PET-OMat-S (machine-learned potential) run on C14 TaCo2 in P63/mmc finished: V/N = 12.6 Å³/atom; vs observed: TaCo2 (Fd-3m): volume 12.59 Å³/atom (diffraction)
PBEsol run on SnHf2SiO8 in I-4m2, neutral hafnium vacancy defect (4-fold site), 24-atom supercell, referenced to the pure elements finished: defect formation energy = 17.44 eV
PBEsol run on NiCoGe2(010) surface in Pmn21, 5.3 Å slab finished: mean nearest-neighbour distance = 2.350 Å, film thickness t from the outermost nuclear positions = 4.520 Å, shortest interatomic distance = 2.337 Å
r²SCAN run on W2CaBaO8 in I-4 (remark: doubtful: it includes the strain energy of another functional's geometry) finished: formation enthalpy = -2.84 eV atom⁻¹
r²SCAN run on CSi5 in C2/m, arsenic incorporated on the carbon sublattice, 1/6 substitution finished: DOS near E_F (about ±0.4 eV) = 0.090 states/eV per atom
AM05 run on M'-type TaYO4(010) surface, 5.4 Å slab finished: ionisation energy = 7.44 eV
PBEsol run on NbTaLi8K2O10 in P1 (remark: doubtful) finished: electron effective mass m* = 6.83 m0
PBE run on Ti2ZrN3 in P-3m1, neutral zirconium on the titanium site, 24-atom simulation cell finished: mean outward NN displacement Δr around the defect = 0.057 Å, maximum host-atom displacement = 0.062 Å